Within PBE0@PBE, HfGeSi2O8 [Pm] is found to have a calculated direct band gap of 4.595 eV.
Within DFT-r2SCAN, dolomite-type MgB2SnO6 is found to have a crystallographic density D_x of 4.519 g/cm³, a mean nearest-neighbour (NN) spacing of 1.521 Å, a lattice parameter along the a axis of 4.717 Å, a c-axis length of 14.91 Å and a ⟨d⟩ from the Mg site to its 6 NNs of 2.103 Å. In the lab, it shows a = 4.707, c = 14.93 Å (diffraction).
2H-barium manganite [P63/mmc] was studied in DFT-PBE, where its lattice parameter along the a axis equals 5.759 Å, its c-axis length equals 4.926 Å, its crystallographic density D_x equals 5.640 g/cm³ and its mean nearest-neighbour (NN) spacing equals 2.114 Å. In experiments on it, a = 5.7, c = 4.816 Å (295 K, powder X-ray diffraction). In experiments on BaMnO3 (β, hexagonal, P63/mmc), the density is 6.11 g/cm³ (X-ray density).
Within MACE-MPA-0 (machine-learned potential), W3MoSi8 [P2/m] (-1.2% biaxial strain in the (010) plane) is found to have a volume of 13.3 Å³ per atom.
Within vdW-DF-cx, Ba2SrHf3O9 [Cmmm] (at 5 GPa) is found to have a volume of 13.9 Å³ per atom.
2H-AlAuO2 was studied in DFT-PBEsol, where its volume equals 11.1 Å³ per atom.
Within MACE-MPA-0 (machine-learned potential), ReNbS3Se [P3m1] (remark: doubtful: it includes the strain energy of another functional's geometry) is found to have a formation enthalpy of -0.58 eV/atom.
Within DFT (LDA), sulvanite copper niobium sulfide [P-43m] (+2% strain along [001], no Poisson relaxation) (remark: without LO-TO splitting) is found to have a highest phonon wavenumber at q = 0 (without LO–TO splitting) of 441 cm-1. When unstrained Cu3NbS4 (P-43m) is measured, the highest zone-centre phonon is 440 cm⁻¹ (infrared reflectivity).
Pd3Co5Si2Ge2 [Pmm2] was studied in AM05, where its magnetic moment per atom equals 0.13 μB/atom.
Within LAK, L10 MnPd [P4/mmm] (+3.6% shear strain between [100] and [001]) is found to have a largest single-site spin moment (m_max) of 4.115 μ_B. Experimentally, unstrained MnPd (CuAuI type, P4/mmm) has an ordered moment of 4.4 μB (for Mn, 298 K, neutron diffraction).
NiO2 [R-3m] (started as R-3m) was studied in r2SCAN+rVV10 (remark: doubtful: it includes the strain energy of another functional's geometry), where its total energy with respect to the I4/m structure equals -27.44 meV/atom.
NiCoRuSi6 [Imm2] was studied in DFT-PBE, where its volume equals 13.7 Å³ per atom.
Within DFT-r2SCAN, AlSbNP [P3m1] is found to have a near-Fermi-level density of states (DOS, window half-width ≈ 0.2 eV) of 0.144 states/eV per atom.
BST50 [Fm-3m] (biaxially strained by +2% in the (111) plane) was studied in rigid-ion Morse (force field), where its volume equals 12.8 Å³ per atom.
MnFePtPd9 [P3m1] (on the lattice of MnFePtNi9) was studied in DFT-PBEsol, where its mean nearest-neighbour (NN) spacing equals 2.475 Å and its ⟨d⟩ from the Pd site to its 12 NNs equals 2.502 Å.
Zn3SeTe2 [Imm2] was studied in TPSS, where its m_e* equals 0.10 m₀.
Within r2SCAN+rVV10, Al4B4N7As [Pm] is found to have a near-Fermi-level density of states (DOS, window half-width ≈ 0.4 eV) of 0.049 states/eV per atom.
Within DFT-PBEsol, BiIn3Ni8 [P-6m2] (remark: doubtful: it includes the strain energy of another functional's geometry) is found to have a formation enthalpy of 0.01 eV/atom.
Ta2AsP [Imm2] was studied in DFT (LDA), where its near-Fermi-level density of states (DOS, window half-width ≈ 0.2 eV) equals 0.145 states/eV per atom.
An atomically thin sheet of thallium iodide (biaxially strained in plane by +1%) was studied in SevenNet-0 (machine-learned potential), where its ΔE vs. the undeformed cell equals 0.823 meV/atom and its mean in-plane 2D stress (positive = tensile) equals 0.202 N/m.
Hf9Re3MnP [P63/mmc] was studied in DFT-PBE, where its volume equals 19.1 Å³ per atom.
Within PBE+U, Li2MnV3O8 [P31c] is found to have a lattice parameter along the a axis of 5.925 Å and a c-axis length of 9.903 Å.
Within PBE+SOC, fluorite-type SnO2 [Fm-3m] (remark: doubtful) is found to have a near-Fermi-level density of states (DOS, window half-width ≈ 0.2 eV) of 0.013 states/eV per atom.
Within DFT-PBEsol, WSi2C3 [P3m1] is found to have a volume of 11.2 Å³ per atom.